First-principles data

[DFT-HSE06] RuFeTa6 (space group C2/m, no. 12): volume = 16.4 Å³/atom
[DFT (LDA)] chromium phosphorus tetrasulfide (space group C2/m, no. 12): volume = 18.7 Å³/atom; vs experiment: CrPS4 (C2): volume = 20.16 Å³/atom (diffraction)
[DFT-r2SCAN] OsRuPu2B8 (space group Amm2, no. 38) (remark: not the ground state): volume = 10.3 Å³/atom
[SevenNet-0 (machine-learned potential)] RbNaCdO2 (space group C2/c): volume = 18.9 Å³/atom
[r²SCAN+D3(BJ)] Pd2Cs4TeSe3 (space group Pm, no. 6): volume = 33.4 Å³/atom
[DFT-r2SCAN] La3AgO6 (space group P2/m): volume = 15.4 Å³/atom
[r²SCAN+rVV10] CoTi2 (space group I4/mcm, no. 140): volume = 14.6 Å³/atom; vs experiment: CoTi2 (Fd-3m): volume = 12.70 Å³/atom (diffraction)
[PET-MAD-S 1.6 (machine-learned potential)] BiScY3Te3 (space group Amm2, no. 38): volume = 28.9 Å³/atom
[MACE-MPA-0 (machine-learned potential)] NiIrMo2Ge2 (space group P-4m2, no. 115): volume = 14.2 Å³/atom
[DFT-PBEsol] HgCd3MgSeTe4 (space group Cm, no. 8): volume = 32.8 Å³/atom
[DFT-r2SCAN] Co2RhHf3 (space group Cmmm, no. 65): volume = 15.9 Å³/atom
[vdW-DF2] MoSrF6 (space group C2, no. 5): volume = 17.6 Å³/atom
[DFT-PBEsol] GaAl2Li4BSe8 (space group C2, no. 5) (remark: doubtful: it relaxed to a cell whose proportions differ from the given one's by over 8%): volume = 21.7 Å³/atom
[DFT-PBEsol] InAu2Th (space group Fm-3m, no. 225): volume = 22.1 Å³/atom; vs experiment: volume = 22.09 Å³/atom (diffraction)
[DFT-r2SCAN] La5Si2O12 (space group C2/m, no. 12): volume = 14.3 Å³/atom
[DFT-HSE06] plumbous oxide (space group P2_12_12_1, no. 19): volume = 20.7 Å³/atom; vs experiment: PbO (P4/nmm): volume = 19.83 Å³/atom (295 K, diffraction)
[DFT-PBEsol] AgSn5 (space group Cmmm) (remark: doubtful: it relaxed to a cell whose proportions differ from the given one's by over 8%): volume = 24.6 Å³/atom
[DFT-PBEsol] W3TaSi8 (space group C2/m, no. 12): volume = 13.7 Å³/atom
[MACE-MPA-0 (machine-learned potential)] W3Au (space group Fm-3m): volume = 16.7 Å³/atom
[DFT-r2SCAN] InAlN2 (space group Cmmm, no. 65): volume = 13.4 Å³/atom
[DFT-r2SCAN] ZnIr2Mg3Si2 (space group Cm, no. 8): volume = 16.0 Å³/atom
[DFT-HSE06] NiMn2Pt6Fe3 (space group C2/m, no. 12) (remark: not the ground state; doubtful: the cell isn't fully relaxed): volume = 14.5 Å³/atom
[DFT-HSE06] Hg4Cd2S5Te (space group P3, no. 143): volume = 27.3 Å³/atom
[PET-OMat-S (machine-learned potential)] thallium manganese trichloride (space group Pnma, no. 62): volume = 26.4 Å³/atom
[DFT-PBEsol] Ti5C3Si2 (space group C2/m, no. 12): volume = 12.1 Å³/atom
[r²SCAN+D3(BJ)-ATM] CaOCl (space group C2/m, no. 12): volume = 19.4 Å³/atom
[r²SCAN+D3(BJ)] GaIn3Se4 (space group Cm, no. 8): volume = 28.2 Å³/atom
[PBEsol+D3(BJ)] Al2PBi (space group I-42d, no. 122): volume = 24.7 Å³/atom
[rigid-ion Morse (force field)] Zr3Ba2O8 (space group C2/m, no. 12): volume = 17.1 Å³/atom
[DFT-r2SCAN] Ni2In-type NiFeGe (remark: not the ground state): volume = 12.1 Å³/atom
[PET-OMat-S (machine-learned potential)] CoAlMoTi3 (space group Amm2, no. 38): volume = 15.1 Å³/atom
[MACE-MPA-0 (machine-learned potential)] CrIr5 (space group Cmmm): volume = 14.2 Å³/atom